Relaxed structures from a DFT study of 2H-WS2 (P63/mmc) with Te on 2.08% of the S sites (7.7×10²⁰ cm⁻³); bulk layered crystal, periodic array of neutral dopants, at the undoped r2SCAN+rVV10 lattice

They can include metastable forms, forms that only their symmetry keeps from distorting, and reference structures, such as a clean host or a free molecule. Many lattices were held, and may come from another functional.

A doped cell (47 S, 1 Te and 24 W atoms), relaxed in r2SCAN+rVV10 on the undoped crystal's lattice:
72
Lattice="0 -10.9829 0 -9.5115 -5.4914 0 0 0 -12.4942" pbc="T T T"
S -6.339 -12.819 -10.959
S -7.926 -10.072 -10.962
S -4.753 -10.073 -10.959
S -1.586 -10.069 -10.959
S -6.338 -7.324 -10.961
S -3.173 -7.328 -10.959
S -0.001 -7.329 -10.961
S -7.926 -4.577 -10.959
S -4.759 -4.581 -10.959
S -1.586 -4.581 -10.962
S -3.174 -1.833 -10.961
S -0.001 -1.834 -10.963
W -7.926 -11.907 -9.398
W -4.757 -11.902 -9.391
W -1.59 -11.899 -9.398
W -6.337 -9.154 -9.398
W -3.171 -9.156 -9.391
W -0.001 -9.157 -9.391
W -7.923 -6.408 -9.398
W -4.755 -6.41 -9.391
W -1.586 -6.415 -9.398
W -6.341 -3.665 -9.391
W -3.175 -3.663 -9.398
W -0.001 -3.665 -9.397
S -6.343 -12.817 -7.825
S -7.916 -10.078 -7.842
S -4.757 -10.071 -7.825
S -1.586 -10.072 -7.825
S -6.341 -7.326 -7.827
S -3.17 -7.326 -7.825
S 0 -7.326 -7.827
S -7.926 -4.581 -7.825
S -4.756 -4.579 -7.825
S -1.596 -4.586 -7.842
S -3.171 -1.834 -7.827
S -0.001 -1.822 -7.843
Te -9.507 -9.151 -5.042
S -9.507 -14.643 -4.654
S -7.905 -11.925 -4.658
S -4.752 -11.896 -4.653
S -1.597 -11.868 -4.658
S -6.303 -9.151 -4.658
S -3.166 -9.151 -4.651
S -7.905 -6.376 -4.658
S -4.75 -6.405 -4.653
S -1.597 -6.434 -4.658
S -6.336 -3.659 -4.652
S -3.199 -3.659 -4.658
W -7.919 -15.549 -3.083
W -9.507 -12.815 -3.092
W -6.33 -12.818 -3.082
W -3.169 -12.81 -3.092
W -7.887 -10.086 -3.104
W -4.743 -10.068 -3.082
W -1.583 -10.058 -3.083
W -9.507 -7.28 -3.104
W -6.333 -7.318 -3.092
W -3.172 -7.326 -3.082
W -4.76 -4.576 -3.082
W -1.616 -4.595 -3.104
S -9.507 -9.151 -1.593
S -9.507 -14.636 -1.519
S -7.922 -11.9 -1.525
S -4.746 -11.899 -1.518
S -1.584 -11.894 -1.525
S -3.166 -9.151 -1.513
S -6.333 -9.148 -1.524
S -7.918 -6.403 -1.525
S -4.756 -6.408 -1.519
S -1.58 -6.409 -1.525
S -6.337 -3.659 -1.513
S -3.169 -3.657 -1.524
